Computed values

alpha-IrSn$_4$ by r²SCAN → shear modulus G 48 GPa, Young's modulus 123 GPa
Li2Sr2Ca2Ge2Te4Se3 in Cm by r2SCAN+rVV10 (remark: without LO-TO splitting) → ω$_{max}$(Γ) 346 cm^-1
rhombohedral HgMo$_2$Te$_4$ in R$\bar{3}$m, rhombohedral by r2SCAN+rVV10 → D$_{calc}$ 8.14 g cm⁻³, energy relative to the most stable decomposition products 16 meV atom⁻¹, cohesive energy 3.50 eV per atom
tetragonal Ga$_{13}$O$_2$N$_{11}$ in I$\bar{4}$m2, tetragonal by GGA-PBEsol → shear modulus G 78 GPa, Young's modulus 203 GPa
Ag2PS3 in P21/c by r²SCAN → shear modulus G 12 GPa, Young's modulus 32 GPa
monoclinic LiCuO$_2$ in C2/m, monoclinic, temperature: 300 by Boltzmann equation in r2SCAN+U → r2SCAN+U BTE lattice thermal conductivity κ$_{lat}$ at 300 K, averaged over x, y and z 15.54 W m⁻¹ K⁻¹, smallest principal value of the r2SCAN+U lattice thermal conductivity tensor at 300 K 5.81 W m⁻¹ K⁻¹, maximum-to-minimum directional phonon thermal conductivity ratio at 300 K from r²SCAN+U 5.7, mean fractional phonon linewidth ⟨Γ/ω⟩ at T = 300 K from r²SCAN+U 3.6 %, κ$_C$/(κ$_P$ + κ$_C$) at T = 300 K (r2SCAN+U phonon BTE) 2.02 %
HgGe2Si2O7 in P-1 by HSE → magnetization M 0.00 μ_B/atom
C40 niobium disilicide in P6$_2$22, hexagonal by r²SCAN → shear modulus G 152 GPa, Young's modulus 357 GPa [measured: shear modulus 153.2 GPa (single crystal, resonant ultrasound spectroscopy), Young's modulus 362.8 GPa]
cubic Li$_2$CuSb in F$\bar{4}$3m, cubic, temperature: 300 by HSE → HSE06 lattice thermal conductivity κ$_{lat}$ in the c direction at 300 K from the phonon Boltzmann equation 3.52 W m⁻¹ K⁻¹
orthorhombic CsCuZnTiSe$_4$ in Ama2, orthorhombic by HSEsol, of the electrons alone, at long wavelengths → birefringence magnitude 0.215, refractive index 2.211
orthorhombic Ti$_7$GeO$_{16}$ in Pmmm, orthorhombic by HSE → electronic dielectric constant 5.75, min ω$_{opt}$(Γ) -102 cm^-1, maximum zone-center phonon frequency with LO-TO splitting 834 cm^-1
rhombohedral In$_2$Al$_3$BiSb$_4$ in R3m, rhombohedral, wavelength: 980, thickness: 1000, diameter: 20, bias: 1, gap: HSE06, bands: hse06 by a photodiode's simulation (drift-diffusion, with HSE06's gap and carriers and r2SCAN's spectrum) → photodiode f$_{3dB}$ 44.35 GHz, quantum efficiency η at λ = 980 nm 76 %, efficiency-bandwidth product 33.53 GHz, photocurrent density at saturation 4205.2 A/cm²
tetragonal TbPbSn$_2$ in P4/mmm, tetragonal by r2SCAN+rVV10 → D$_{calc}$ 9.45 g cm⁻³, energy relative to the most stable decomposition products 88 meV atom⁻¹, D(E$_F$) 0.54 per eV per atom
tetragonal ScHfZrN$_3$ in I4mm, tetragonal by r²SCAN → magnetization M 0.00 μ_B/atom
rhombohedral MgW$_6$O$_{12}$ in R$\bar{3}$, rhombohedral, temperature: 300, grain: 50 by Boltzmann equation in PET-MAD, on a structure that the potential relaxed and DFT didn't → directionally averaged lattice contribution to the thermal conductivity at 300 K (MLFF + BTE) 14.50 W m⁻¹ K⁻¹, maximum directional lattice thermal conductivity κ$_{lat}$ at T = 300 K (BTE with MLIP force constants) 14.92 W m⁻¹ K⁻¹, Boltzmann-transport lattice thermal conductivity κ$_l$ along the poorest-conducting direction at 300 K from a machine-learned force field 13.66 W m⁻¹ K⁻¹, ratio of maximum to minimum directional lattice thermal conductivity at 300 K from the Boltzmann transport equation with a machine learning interatomic potential 1.09, isotropic average of κ$_l$ at 300 K in the absence of isotopic disorder (MLFF-based Boltzmann transport calculation) 14.60 W m⁻¹ K⁻¹, phonon ⟨Γ/ω⟩ at 300 K (MLIP, BTE) 1.15 %
orthorhombic La$_3$GaN$_4$ in Pmc2$_1$, orthorhombic by r²SCAN → D$_{calc}$ 6.54 g cm⁻³, energy relative to the most stable decomposition products 81 meV atom⁻¹, cohesive energy 5.47 eV per atom
monoclinic YCBr in C2/m, monoclinic, spin-orbit: if heavy by anisotropic Eliashberg theory in r2SCAN → T$_c$ (anisotropic Eliashberg, r2SCAN, any SOC correction included) 6.4 K
tetragonal beryllium tungstate in I4$_1$/amd, tetragonal, temperature: 300 by r2SCAN+U → phonon thermal conductivity in the c direction at 300 K from the BTE with r2SCAN+U force constants 20.19 W m⁻¹ K⁻¹
La2MgSiO6 in R-3 by r²SCAN → magnetization M 0.00 μ_B/atom
tetragonal Ta$_2$GeSiAs$_2$ in P$\bar{4}$m2, tetragonal by r²SCAN → average volume per atom 16.5 A^3/atom
tetragonal Cu$_3$GaS$_4$ in I$\bar{4}$2m, tetragonal by r²SCAN → shear modulus G 27 GPa, Young's modulus 72 GPa
GaZr2NbO8 in I-42m by r²SCAN (remark: without LO-TO splitting) → ω$_{max}$(Γ) 737 cm^-1
chalcopyrite zinc tin antimonide by r2SCAN+rVV10 → D$_{calc}$ 5.72 g cm⁻³, energy relative to the most stable decomposition products -41 meV atom⁻¹, cohesive energy 2.77 eV per atom [measured: density 5.752 g/cm³ (chalcopyrite, X-ray)]
triclinic La$_2$LuTh$_4$N$_7$ in P1, triclinic by r²SCAN → D$_{calc}$ 10.30 g cm⁻³, energy relative to the most stable decomposition products 42 meV atom⁻¹, cohesive energy 6.68 eV per atom, D(E$_F$) 0.33 per eV per atom
orthorhombic YNi$_2$ScO$_7$ in Imma, orthorhombic, temperature: 300 by Boltzmann equation in the hybrid HSE06 → average lattice thermal conductivity at 300 K from the Boltzmann transport equation (HSE06) 3.14 W m⁻¹ K⁻¹, min. principal κ$_L$ (300 K, BTE, HSE06) 2.63 W m⁻¹ K⁻¹, ratio of κ$_L$ along the most conductive direction to that along the least conductive at 300 K (Boltzmann transport, HSE06) 1.34, mean relative phonon linewidth at 300 K (BTE, HSE06) 5.42 %, coherence (tunnelling) conductivity normalised to total κ$_L$ at 300 K (HSE06 + BTE) 22.90 %
cubic magnesium orthotellurate in Ia$\bar{3}$, cubic by r²SCAN → shear modulus G 87 GPa, Young's modulus 218 GPa
NaCuAl2Te4 in I-4 by an optimally tuned hybrid (PBE-based) → optimally tuned short-range exact-exchange fraction 38.2 %, Wannier function spread (tuning orbital) 2.96 Å²
β-arsenic(III) telluride by HSE → min[E$_{CB2}$(k) − E$_{CB1}$(k)] for k near the CBM (HSE06, up to 5 eV) 0.39 eV
hexagonal CrB$_4$O$_6$N in P6$_3$mc, hexagonal, temperature: 300, grain: 20 by Boltzmann equation in r2SCAN+U (remark: without scattering by spins) → r2SCAN+U BTE lattice thermal conductivity κ$_{lat}$ at 300 K, averaged over x, y and z 71.88 W m⁻¹ K⁻¹, lowest directional κ$_L$ at 300 K (r2SCAN+U, phonon BTE) 66.50 W m⁻¹ K⁻¹, ratio of κ$_{ph}$ along the most conductive direction to that along the least conductive (300 K, Boltzmann equation, r²SCAN+U) 1.24, orientationally averaged lattice contribution to the thermal conductivity for a crystallite size of 20 nm at 300 K (DFT+U, r2SCAN functional) 10.7 W m⁻¹ K⁻¹
tetragonal Pb$_4$HfTi$_3$O$_{12}$ in I4mm, tetragonal by r²SCAN → compression modulus 87 GPa
tetragonal ordered Cd$_{0.5}$Zn$_{0.5}$Se in I$\bar{4}$2d, tetragonal by r2SCAN+rVV10 → D$_{calc}$ 5.53 g cm⁻³, energy relative to the most stable decomposition products 4 meV atom⁻¹, cohesive energy 2.88 eV per atom
hexagonal gallium(III) phosphide in P6$_3$mc, hexagonal by r²SCAN → compression modulus 88 GPa [measured: GaP (zincblende, F-43m): bulk modulus 88 GPa]